HSE12s run on SrPb₃S₄ (Cmmm, No. 65) finished: calculated widest band gap in the vicinity of the Fermi level = 1.155 eV, calculated energy gap between occupied and unoccupied states = 1.155 eV
r²SCAN+D3(BJ) run on MgCd2Se3 (P1), N substituting for Se (site 1 of 6), 1 in 12 finished: calculated widest band gap in the vicinity of the Fermi level = 1.524 eV, calculated energy gap between occupied and unoccupied states = 0.000 eV
HSEsol+SOC run on CdSiPAs (I2₁2₁2₁, No. 24), bismuth-on-arsenic substitution (BiAs), 10% Bi-doped finished: calculated widest band gap in the vicinity of the Fermi level = 1.502 eV, calculated energy gap between occupied and unoccupied states = 1.502 eV
DFT-HSE06 run on Ca₃Mg₂Cu₂P₄ (P3̄m1, No. 164), neutral missing copper atom (VCu), simulation box of 33 atoms finished: calculated widest band gap in the vicinity of the Fermi level = 0.880 eV, calculated energy gap between occupied and unoccupied states = 0.000 eV
evGW0@r²SCAN run on BaGa₂B₂O₇ (Cmcm, No. 63), indium-on-gallium substitution (InGa), 1/4 substitution finished: calculated widest band gap in the vicinity of the Fermi level = 6.356 eV, calculated energy gap between occupied and unoccupied states = 6.356 eV
DFT-HSE06 run on InAl₃B₂P₆ (P1, No. 1), neutral missing aluminum atom (VAl) (site 2 of 3), simulation box of 24 atoms (remark: doubtful: the cell, or its vacuum, may be too small for this result) finished: calculated widest band gap in the vicinity of the Fermi level = 1.294 eV
DFT-HSE06 run on YInZnS₃ (Cmcm, No. 63), cadmium-on-zinc substitution (CdZn), 1/6 substitution finished: calculated widest band gap in the vicinity of the Fermi level = 2.527 eV, calculated energy gap between occupied and unoccupied states = 2.527 eV
DFT-r2SCAN run on Be₃HgZn₂Te₆ (P3m1, No. 156), phosphorus-on-tellurium substitution (PTe) (next to 3 Be and 1 Zn), 1/18 substitution finished: calculated widest band gap in the vicinity of the Fermi level = 1.097 eV, calculated energy gap between occupied and unoccupied states = 0.000 eV
HSE12 run on HfSn2Se6 (R-3), Te substituting for Se, 1 in 24 finished: calculated widest band gap in the vicinity of the Fermi level = 1.121 eV, calculated energy gap between occupied and unoccupied states = 1.121 eV
r²SCAN+D3(BJ)-ATM run on CdAl₄P₄Se (R3m, No. 160), neutral missing phosphorus atom (VP) (site 3 of 4), simulation box of 40 atoms (remark: doubtful: the moment doesn't fit the electron count, so bands are partly filled on this k-mesh) finished: calculated widest band gap in the vicinity of the Fermi level = 0.642 eV, calculated energy gap between occupied and unoccupied states = 0.000 eV
DFT-HSE06 run on Mg₂Cd₃S₅ (R3m, No. 160), lithium-on-magnesium substitution (LiMg) (site 1 of 2), 1/8 substitution finished: calculated widest band gap in the vicinity of the Fermi level = 2.691 eV, calculated energy gap between occupied and unoccupied states = 0.000 eV
DFT-r2SCAN run on rhombohedral perovskite LaAlO₃, sodium-on-aluminum substitution (NaAl), 1/8 substitution finished: calculated widest band gap in the vicinity of the Fermi level = 4.584 eV, calculated energy gap between occupied and unoccupied states = 0.000 eV [observed: undoped LaAlO3 (R-3c): band gap = 5.6 eV (single crystal, optical measurement)]
DFT-HSE06 run on CsLiTeCl₆ (P312, No. 149), neutral chlorine self-interstitial (Clᵢ), simulation box of 27 atoms (remark: doubtful: the run may have ended in a false, metastable or unconverged electronic or spin state) finished: calculated widest band gap in the vicinity of the Fermi level = 2.765 eV, calculated energy gap between occupied and unoccupied states = 0.000 eV, cell spin magnetic moment = 0.000 Bohr magnetons, largest on-site spin moment = 0.000 Bohr magnetons
HSE06+D3(BJ) run on As2Te3 (P-1), Br substituting for Te (6-fold site), 1 in 21 finished: calculated widest band gap in the vicinity of the Fermi level = 0.269 eV, calculated energy gap between occupied and unoccupied states = 0.000 eV [observed: undoped As2Te3 (amorphous): optical gap = 0.87 eV]
B1WC run on Ba₂H₃Br (P3̄m1, No. 164), selenium-on-bromine substitution (SeBr), 1/9 substitution (remark: doubtful: the k-mesh, or the interpolation on it, may be too coarse) finished: calculated widest band gap in the vicinity of the Fermi level = 2.453 eV, cell spin magnetic moment = 1 Bohr magnetons, largest on-site spin moment = 0.039 Bohr magnetons
PBE0 run on pyrochlore La₂Sn₂O₇ finished: calculated widest band gap in the vicinity of the Fermi level = 5.204 eV, calculated energy gap between occupied and unoccupied states = 5.204 eV [observed: band gap = 4.3 eV (pyrochlore)]
r²SCAN+rVV10 run on α-cristobalite GeO₂, phosphorus-on-germanium substitution (PGe), 1/8 substitution finished: calculated widest band gap in the vicinity of the Fermi level = 3.959 eV, calculated energy gap between occupied and unoccupied states = 0.000 eV [observed: undoped GeO2 (rutile, P42/mnm): band gap = 4.68 eV (10 K, optical absorption)]
N12 run on GeS₂ (Fdd2, No. 43), silicon-on-germanium substitution (SiGe) (site 1 of 2), 1/12 substitution finished: calculated widest band gap in the vicinity of the Fermi level = 2.477 eV, calculated energy gap between occupied and unoccupied states = 2.477 eV [observed: undoped GeS2 (amorphous): optical gap = 3.15 eV]
DFT-HSE06 run on titanite-type CaGe2O5 (C2/c), Se substituting for Ge (6-fold site), 1 in 8 finished: calculated widest band gap in the vicinity of the Fermi level = 3.903 eV, calculated energy gap between occupied and unoccupied states = 3.903 eV
N12 run on Pb₈S₆SeTe (P2/m, No. 10), bismuth-on-lead substitution (BiPb) (site 3 of 4), 1/16 substitution finished: calculated widest band gap in the vicinity of the Fermi level = 0.401 eV, calculated energy gap between occupied and unoccupied states = 0.000 eV
DD-RSH-CAM run on Fr4ZnP2 (R-3m), neutral P-on-Zn antisite, 28-atom cell (remark: doubtful) finished: calculated widest band gap in the vicinity of the Fermi level = 0.623 eV, calculated energy gap between occupied and unoccupied states = 0.623 eV
DFT (LDA) run on PbCd₃SSe₃ (Pmm2, No. 25), neutral lead-on-sulfur antisite defect (PbS), simulation box of 32 atoms finished: calculated widest band gap in the vicinity of the Fermi level = 0.537 eV, calculated energy gap between occupied and unoccupied states = 0.537 eV
DFT-PBEsol run on Cd4SSe2Te (Amm2), neutral Te-on-S antisite, 32-atom cell finished: calculated widest band gap in the vicinity of the Fermi level = 0.269 eV, calculated energy gap between occupied and unoccupied states = 0.269 eV
DFT-HSE06 run on CsLiHgTe2 (I-4m2) finished: calculated widest band gap in the vicinity of the Fermi level = 1.478 eV, calculated energy gap between occupied and unoccupied states = 1.478 eV
DFT-HSE06 run on K₂NaInBr₄ (P2/m, No. 10) finished: calculated widest band gap in the vicinity of the Fermi level = 3.708 eV, calculated energy gap between occupied and unoccupied states = 3.708 eV
DFT-HSE06 run on NaLi2BiBr6 (R3), neutral Li vacancy (site 2 of 2), 40-atom cell finished: calculated widest band gap in the vicinity of the Fermi level = 4.157 eV, calculated energy gap between occupied and unoccupied states = 0.000 eV
DFT-HSE06 run on Ti₅Pt₅Ge₂Si₃ (Imm2, No. 44), niobium-on-titanium substitution (NbTi) (site 1 of 3), 1/10 substitution finished: calculated widest band gap in the vicinity of the Fermi level = 1.542 eV, calculated energy gap between occupied and unoccupied states = 0.000 eV
TASK run on BaBS₃ (P1, No. 1), neutral missing sulfur atom (VS) (site 1 of 6), simulation box of 30 atoms finished: calculated widest band gap in the vicinity of the Fermi level = 2.382 eV, calculated energy gap between occupied and unoccupied states = 2.382 eV
DFT-HSE06 run on Fr₂RbGaF₆ (Fm3̄m, No. 225) finished: calculated widest band gap in the vicinity of the Fermi level = 7.896 eV, calculated energy gap between occupied and unoccupied states = 7.896 eV
DD-r²SCANH run on Zn₆S₅Se (P31m, No. 157), neutral selenium-on-sulfur antisite defect (SeS) (site 1 of 2), simulation box of 36 atoms finished: calculated widest band gap in the vicinity of the Fermi level = 3.728 eV, calculated energy gap between occupied and unoccupied states = 3.728 eV
PBEsol+D3 run on InGaAlP₃ (P1, No. 1) finished: calculated widest band gap in the vicinity of the Fermi level = 1.206 eV, calculated energy gap between occupied and unoccupied states = 1.206 eV
DFT-HSE06 run on LaNi₂O₄ (I4₁/a, No. 88), neutral missing lanthanum atom (VLa), simulation box of 28 atoms finished: calculated widest band gap in the vicinity of the Fermi level = 2.111 eV, calculated energy gap between occupied and unoccupied states = 2.111 eV, cell spin magnetic moment = 7 Bohr magnetons, largest on-site spin moment = 0.860 Bohr magnetons